HfFe2Si2 (No. 139) was studied in r²SCAN, where its volume equals 14 Å^3/atom.
Within r2SCAN+U+rVV10, Cu2CoBr6 (No. 72) is found to have a volume of 27 Å^3/atom.
Ba8Bi6O21 (No. 2) was studied in r²SCAN, where its volume equals 17 Å^3/atom.
Na2LiInP2 (No. 72) was studied in r²SCAN, where its volume equals 21 Å^3/atom.
Within r²SCAN, TaNb2W (P4/mmm) is found to have a volume of 17 Å^3/atom.
EuMoO4F (No. 14) was studied in r²SCAN, where its volume equals 15 Å^3/atom.
Within r2SCAN+rVV10, RbBaMnS4 (No. 11) is found to have a volume of 27 Å^3/atom.
Within r²SCAN, Sr2Ag3Au (No. 69) is found to have a volume of 26 Å^3/atom.
As measured, LuAuSn (F-43m) has a volume of 23.58 Å³/atom (diffraction). Within r²SCAN, MgAgAs-type LuAuSn is found to have a volume of 24 Å^3/atom.
Within r²SCAN, V3CrRu4 (No. 47) is found to have a volume of 13 Å^3/atom.
Within r2SCAN+rVV10, C10H12Br8MnN6 (No. 2) is found to have a volume of 15 Å^3/atom.
Within r²SCAN, Y2ZnO4 (No. 227) is found to have a volume of 14 Å^3/atom.
NaFe3Br9 (Cc) was studied in r2SCAN+U+rVV10, where its volume equals 33 Å^3/atom.
Within r²SCAN, K2Os3NbO12 (No. 5) is found to have a volume of 15 Å^3/atom.
L12 CoNi3 (Pm-3m) was studied in r²SCAN, where its volume equals 11 Å^3/atom.
Ca3Cu2Sn3 (No. 63) was studied in r²SCAN, where its volume equals 24 Å^3/atom.
SrLa2Mn2O7 (No. 107) was studied in r2SCAN+U, where its volume equals 13 Å^3/atom.
ScTi2In (No. 63) was studied in r²SCAN, where its volume equals 20 Å^3/atom.
Within r²SCAN, Ca2PdPt2 (Immm) is found to have a volume of 21 Å^3/atom.
Within r²SCAN, Li3SbS3 (No. 33) is found to have a volume of 20 Å^3/atom.
In the lab, La5Bi3Br (P63/mcm) shows a volume of 31.03 Å³/atom (diffraction). Within r2SCAN+rVV10, La5Bi3Br (No. 193) is found to have a volume of 31 Å^3/atom.
Li2BaSnTe4 (No. 121) was studied in r2SCAN+rVV10, where its volume equals 33 Å^3/atom.
Li2BaGeSeS3 (No. 8) was studied in r²SCAN, where its volume equals 23 Å^3/atom.
Within r²SCAN, Co5Si (No. 12) is found to have a volume of 11 Å^3/atom.